Calculated properties

With GGA-PBEsol, we obtain for ordered Sn0.25Si0.75O2 (Pmmm, No. 47) a transverse speed of sound in a polycrystal of 5.504 km/s and an elastic Debye temperature of 875.3 K.

Calculations on TlInCd2F4Cl2 (I4mm, No. 107) with LDA yield a mean electron mass of 0.55 electron masses.

Calculations on Na2LiSbS4 (P-42m) with GGA-PBEsol yield a mean electron mass of 0.84 electron masses.

Calculations on CsIn3Br4 (Cmmm, No. 65) with rev-vdW-DF2 (remark: doubtful) yield a mean electron mass of 0.38 electron masses.

Calculations on CaP2O6 (C2/m) with PET-MAD-S 1.6 (machine-learned potential) yield a lowest optical phonon at the zone centre (negative if imaginary) of -525.7 cm⁻¹.

With TM, we obtain for SrHfP2O8 (P-3m1, No. 164) a volume of 13.8 Å³ per atom.

With GGA-PBEsol, we obtain for Cu2GaAlSe3S (P1) a mean electron mass of 0.10 electron masses.

As measured, W (Im-3m) has a volume of 15.85 Å³/atom (diffraction). Calculations on W (P6/mmm) with MACE-MPA-0 (machine-learned potential) yield a volume of 16.7 Å³ per atom.

Calculations on Rh2Ni3 (Immm, No. 71) ((100) in-plane biaxial strain of -1%) with r²SCAN yield a lowest optical phonon at the zone centre (negative if imaginary) of 108.3 cm⁻¹.

With HSE, we obtain for Sr6TiO8 (Fm-3m) a theoretical smallest direct gap of 4.770 eV.

With r2SCAN+D3(BJ), we obtain for AgAuBr2Cl2 (P-1) a volume of 26.0 Å³ per atom.

Calculations on VW3 (P4/mmm, No. 123) with PBEsol+DMFT yield a largest lasting moment of a d shell in the paramagnet of 0.038 μB, a largest instantaneous moment of a d shell of 1.781 μB and a mass enhancement of the quasiparticles of 1.066.